Task: estimate the HSE result for rhombohedral Mg4RhPd2Ag (R-3m) (+3% biaxial strain in the (0001) plane).
Answer: calculated energy gap 0.00 eV

Task: estimate the HSE result for tetragonal Y2AuZn3 (P4mm).
Answer: calculated energy gap 0.00 eV

Q: What does GGA-PBEsol give for tetragonal PbSnO3 (I4/mcm) (+0.75% biaxial strain in the (001) plane)?
A: The calculated energy gap is 1.56 eV.
As measured, unstrained PbSnO3 (Fd-3m) has a band gap of 2.8 eV (powder, UV-vis diffuse reflectance).

Task: estimate the r2SCAN0 result for rhombohedral Cd2GaBiO6 (R3).
Answer: calculated energy gap 2.51 eV

Q: What does mBJ give for orthorhombic Ge2N2O (Cmc21) (+0.75% uniaxial strain along [100])?
A: The calculated energy gap is 4.70 eV.

Q: What does WC give for tetragonal FrLiHgTe2 (I-4m2)?
A: The calculated energy gap is 0.58 eV.

Q: What does DFT-LDA give for trigonal Au2In2Sb (P-3m1) (+2% biaxial strain in the (0001) plane, other dimensions held)?
A: The calculated energy gap is 0.00 eV.

Q: What does HSE give for RbBrCl2 (R-3m) (-1% biaxial strain in the (0001) plane)?
A: The calculated energy gap is 3.77 eV.

Task: estimate the DFT-LDA result for triclinic C32H16B2Co2O8 (P-1).
Answer: calculated energy gap 1.63 eV

Q: What does OFR2 give for hexagonal GeSe (P63/mmc) (+2.4% biaxial strain in the (10-10) plane, other dimensions held)?
A: The calculated energy gap is 0.00 eV.
In the lab, unstrained GeSe (Pnma) shows a band gap of 1.2 eV (optical).

Q: What does HSE06+D3(BJ) give for monoclinic InNbS3 (P21/m)?
A: The calculated energy gap is 0.00 eV.

Task: estimate the HSE12 result for trigonal HfSnTe4 (P-3m1).
Answer: calculated energy gap 0.00 eV

Task: estimate the HSE12 result for tetragonal ordered In0.8Ga0.2N (I-4) (+1.2% biaxial strain in the (001) plane).
Answer: calculated energy gap 1.15 eV
Experiment gives In0.8Ga0.2N (alloy, P63mc) a band gap of 0.98 eV (film, 10 K, photoluminescence).

Task: estimate the r2SCAN+D3(BJ) result for trigonal Ge3S4Te2 (P3m1) (-0.5% biaxial strain in the (0001) plane).
Answer: calculated energy gap 0.00 eV

Task: estimate the HSE result for NaPbSb (P63mc) (remark: doubtful: the gap is so narrow that the bands may be crossed or inverted).
Answer: calculated energy gap 0.12 eV

Task: estimate the r2SCAN+D3(BJ) result for triclinic C4H5I3O3 (P-1) (at 6 GPa).
Answer: calculated energy gap 1.67 eV

Task: estimate the DFT-LDA result for monoclinic ordered HfSe1.25S0.75 (Pm) (Pm order with 54% unlike pairs).
Answer: calculated energy gap 0.48 eV

Q: What does GGA-PBEsol give for PtMo2Se4Te2 (P-6m2)?
A: The calculated energy gap is 0.00 eV.

Task: estimate the PBE0 result for trigonal Pb2Bi2S5 (P3m1) (P3m1 order with 36% unlike pairs) (remark: doubtful).
Answer: calculated energy gap 0.31 eV

Task: estimate the HSEsol result for Ca2Ga2O5 (Ima2) (+2.4% uniaxial strain along [010]).
Answer: calculated energy gap 3.68 eV

Q: What does AM05 give for tetragonal Y2IrZn (P4/mmm)?
A: The calculated energy gap is 0.00 eV.

Task: estimate the HSEsol result for tetragonal SrCuMnGe2 (I-4m2) (+1% uniaxial strain along [001]).
Answer: calculated energy gap 0.00 eV

Q: What does r2SCAN50 give for rhombohedral ordered Hf0.75Zr0.25S2 (R-3m)?
A: The calculated energy gap is 4.20 eV.

Q: What does GLLB-SC give for monoclinic ordered Ga0.5Al0.5N (Cm) (+1.5% biaxial strain in the (100) plane)?
A: The calculated energy gap is 4.31 eV.

Q: What does TASK give for tetragonal LiIn5S4Se4 (P-42m) (+2% uniaxial strain along [110])?
A: The calculated energy gap is 2.30 eV.

Q: What does HSE give for hexagonal CsAcTe2 (P63/mmc)?
A: The calculated energy gap is 2.63 eV.

Task: estimate the HSE result for monoclinic Hf2TiSnTe6S2 (P2/m).
Answer: calculated energy gap 0.00 eV

Q: What does DD-r2SCANH give for Cs2LiCoC6N6 (Fm-3m)?
A: The calculated energy gap is 9.28 eV.

Q: What does r²SCAN give for orthorhombic LaAuZn2Si (Imm2) (+2.4% uniaxial strain along [100])?
A: The calculated energy gap is 0.00 eV.

Q: What does PBEsol0 give for tetragonal NbAs (I41md) (on the lattice of NbP)?
A: The calculated energy gap is 0.00 eV.
Experimentally, unstrained NbAs (I41md) has a band gap of 0 eV (metallic, no gap).

Task: estimate the PBEsol+D3 result for rhombohedral Rb2K2HgP2 (R-3m).
Answer: calculated energy gap 0.95 eV

Q: What does GGA-PBEsol give for tetragonal Ba3Hf2S7 (I4/mmm)?
A: The calculated energy gap is 0.56 eV.